MgAg2La (110) surface [Fm-3m], 5.0 Å thick layer; revPBE (remark: doubtful: it includes the strain energy of another functional's geometry); surface formation energy 0.62 J/m2
Al4BiAs2Sb (11-20) surface [R3m], 10.7 Å thick layer; rev-vdW-DF2; computed min. direct gap 0.746 eV
MoAg (010) surface [P21/m], 10.2 Å thick layer; GGA-PBEsol; electron work function 4.58 eV
ordered PbSe0.5Te0.5 (11-20) surface [R-3m], 9.0 Å thick layer; GGA-PBE; valence band maximum below the vacuum level 4.80 eV
Ti3Ta3Ru4Cu2 (10-10) surface [P-3m1], 11.4 Å thick layer; r²SCAN; electron work function 3.93 eV
TaCo2Al (110) surface [P4/mmm], 3.9 Å thick layer; r²SCAN; electron work function 4.42 eV
GaAlN2 [P3m1], (11-20) surface, 6.3 Å film; PET-MAD-S 1.6 (machine-learned potential); surface formation energy 2.16 J/m2
KAlTi2O6 [Amm2], (110) surface, 6.4 Å film; LDA; valence band maximum below the vacuum level 4.08 eV
CSi7 [Amm2], neutral silicon on the carbon site, 32-atom supercell; GGA-PBEsol; mean outward relaxation of the nearest neighbours around the defect 0.321 Å; largest displacement of a host atom 0.343 Å
Ga3Al2P2As3 [Imm2], iron on the gallium site (site 2 of 2), 16.7% Fe doping; rSCAN (remark: doubtful: the moment doesn't fit the electron count, so bands are partly filled on this k-mesh); net magnetic moment of the simulation cell (spin only) 4.779 μ_B; maximum spin magnetic moment on a single atom 3.404 μ_B
Na2Te, (110) film, thickness ≈ 8 Å, Li substituted for the outermost Na; PBE+D3(BJ); electron affinity (EA) 2.94 eV
ZrPtSi [Pnma], neutral vacancy on the silicon sublattice, 24-atom supercell; GGA-PBE; mean outward relaxation of the nearest neighbours around the defect -0.054 Å; largest displacement of a host atom 0.135 Å
Sc3AlN4 [R-3m], Cd substituting for Sc (site 1 of 2), 16.7% Cd; GGA-PBE; lattice constant a 3.157 Å; c lattice constant 30.80 Å; mean dopant-site bond length (CN = 6) 2.419 Å; volume change per atom 2.827 %
4H-SiC (10-10) surface, hydrogen-terminated film, 10.7 Å thick; rev-vdW-DF2 (remark: doubtful: it includes the strain energy of another functional's geometry); excess energy per unit surface area vs. the bulk and free H2 molecules 0.231 J/m2
CaEu (11-20) surface [P-6m2], 11.7 Å thick layer; r²SCAN; net magnetic moment μ 4.09 μB per atom
chalcopyrite MgGeP2; PET-MAD-S 1.6 (machine-learned potential); largest normal-mode wavenumber at the simulation cell's Brillouin-zone center 377.8 cm^-1
HfZrVSe6, sheet; GGA-PBE; electron work function 5.51 eV
TiP-type HfP; r2SCAN+D3(BJ); computed energy band gap 0.00 eV
fluorite-type SrCl2 (111) surface [Fm-3m], 4.0 Å thick layer; GGA-PBEsol; mean nearest-neighbor separation 3.020 Å; z_max − z_min of the slab's atomic positions 2.175 Å; min. internuclear distance 3.020 Å
LaYO2I2 [Imma]; r2SCAN+D3(BJ); G_H 22.61 GPa; Young's modulus (Voigt–Reuss–Hill average) 55.20 GPa; largest normal-mode wavenumber at the simulation cell's Brillouin-zone center 555.3 cm^-1; mixing energy relative to LaOI and YOI in the P4/nmm structure 12.12 meV/atom; Poisson's ratio ν_H in the Hill approximation 0.221
CoAl [R-3m]; GGA-PBEsol; D(E) averaged from about 0.4 eV below to about 0.4 eV above E_F 0.912 states/eV per atom; near-E_F spin polarization -27.44 %; maximum spin magnetic moment on a single atom 0.614 μ_B
L12 Fe3Pt [Pm-3m], Pb substituting for Pt, 1 in 8; GGA-PBEsol; D(E) averaged from about 0.4 eV below to about 0.4 eV above E_F 1.070 states/eV per atom; net magnetic moment of the simulation cell (spin only) 63.67 μ_B; maximum spin magnetic moment on a single atom 2.588 μ_B
YTaO4 (010) surface [P2/c], 5.4 Å thick layer; PBE0@PBE; computed min. direct gap 7.479 eV; vs experiment: bulk YTaO4 (C2/c): optical gap 5.0 eV (single crystal, absorption edge from Tauc plots of polarized transmittance)
AuCu2 (11-20) surface [P-3m1], 4.2 Å thick layer; GGA-PBE; mean nearest-neighbor separation 2.533 Å; z_max − z_min of the slab's atomic positions 2.938 Å; min. internuclear distance 2.417 Å
double perovskite Ba2CoWO6, neutral native cobalt interstitial, 30-atom supercell; LDA (remark: doubtful); D(E) averaged from about 0.4 eV below to about 0.4 eV above E_F 0.330 states/eV per atom; near-E_F spin polarization -81.13 %
WP [P63mc], (10-10) surface, 10.4 Å film; GGA-PBEsol; electron work function 4.82 eV
LaCuOSe [P4/nmm]; GGA-PBE; mean atomic volume 18.4 Å^3/atom; vs experiment: volume 18.19 Å³/atom (diffraction)
LaGeSi (100) surface [I-4m2], 4.3 Å thick layer; GGA-PBE; valence band maximum below the vacuum level 3.03 eV
Ba2Sr2HfZr3O12 [P4mm]; GGA-PBEsol; formation energy per atom -3.39 eV atom⁻¹
ordered Sn0.5Si0.5O2 [I41/amd]; MACE-MPA-0+D3(BJ) (machine-learned potential); largest normal-mode wavenumber at the simulation cell's Brillouin-zone center 968.7 cm^-1
NbS2Br2 [P-1], sheet, layer count 1; r2SCAN+D3(BJ); cleaving energy 0.25 J/m2
In2Al3GaN6 [Cm]; SCAN; mean atomic volume 12.1 Å^3/atom